Q: What does r2SCANh give for calcium manganese oxide (CaMnO₃) (Pnma)?
A: The enthalpy of formation is -2.56 eV/atom.
Experimentally, it has a formation enthalpy of -1238 kJ/mol (powder).

Q: What does DFT-r2SCAN give for Na6 Nb3 O24 Sc1 Si6 (P1)?
A: The bulk modulus B0 is 102 GPa.